Calculated properties

Q: What does PBEsol+D3(BJ) give for orthorhombic PbO (#44) (-0.8% biaxial strain in the (001) plane)?
A: The theoretical smallest direct gap is 1.547 eV.
In experiments on unstrained PbO (P4/nmm), the smallest direct gap is 2.84 eV (300 K, optical absorption).

Q: What does GW (G₀W₀@HSE06) give for SrScF5 (P-1)?
A: The theoretical smallest direct gap is 10.91 eV.

Task: estimate the mBEEF result for tetragonal CsKNa2Te2 (#99).
Answer: theoretical smallest direct gap 2.779 eV

Task: estimate the AM05 result for trigonal Sr3As2 (#164).
Answer: theoretical smallest direct gap 0.790 eV

Task: estimate the GGA-PBEsol result for cubic ZnO2 (#205) (+1% biaxial strain in the (110) plane).
Answer: theoretical smallest direct gap 2.311 eV

Task: estimate the HSE06 result for rhombohedral Ga4SiGe3O14 (#166).
Answer: theoretical smallest direct gap 2.834 eV

Q: What does r²SCAN50+SOC give for rhombohedral HgZn4STe4 (#160) (+0.5% uniaxial strain along [1-100])?
A: The theoretical smallest direct gap is 2.673 eV, the energy relative to the unstrained cell is 0.139 meV/atom and the uniaxial stress, positive in tension is 0.324 GPa.

Q: What does HSE06 give for tetragonal CuSc4AlTe8 (#111)?
A: The theoretical smallest direct gap is 1.872 eV.

Q: What does HSE06 give for monoclinic MgCd2STe2 (#5) (remark: doubtful)?
A: The theoretical smallest direct gap is 1.172 eV and the hole mass (harmonic mean over directions) is 0.469 m_e.

Q: What does r²SCAN give for 6H-SiC (+2.4% biaxial strain in the (0001) plane, other dimensions held)?
A: The theoretical smallest direct gap is 3.535 eV.
Experimentally, unstrained SiC (cubic, F-43m) has a smallest direct gap of 6.0 eV (300 K).

Q: What does GGA-PBEsol give for tetragonal Na2HgO2 (#139) (-1.5% uniaxial strain along [100], other dimensions held)?
A: The theoretical smallest direct gap is 1.729 eV.

Task: estimate the r²SCAN0 result for tetragonal Cd2GeS4 (#121).
Answer: theoretical smallest direct gap 4.128 eV

Task: estimate the HSE06+D3(BJ) result for rhombohedral Bi2Se3 (-4.5% uniaxial strain along [0001], other dimensions held).
Answer: theoretical smallest direct gap 0.339 eV
As measured, unstrained Bi2Se3 (quintuple-layer structure, R-3m) has a band gap of 0.3 eV (ARPES).

Task: estimate the PBEsol+D3(BJ) result for Mg2Zn2S3Se (Pm) (+1.6% uniaxial strain along [010], other dimensions held).
Answer: theoretical smallest direct gap 2.303 eV

Q: What does HISS give for tetragonal SeO2 (#135) (+2.25% shear strain between [110] and [001])?
A: The theoretical smallest direct gap is 6.119 eV.

Q: What does HISS give for tetragonal Rb2AsOF5 (#107) (-0.5% biaxial strain in the (110) plane)?
A: The theoretical smallest direct gap is 6.515 eV.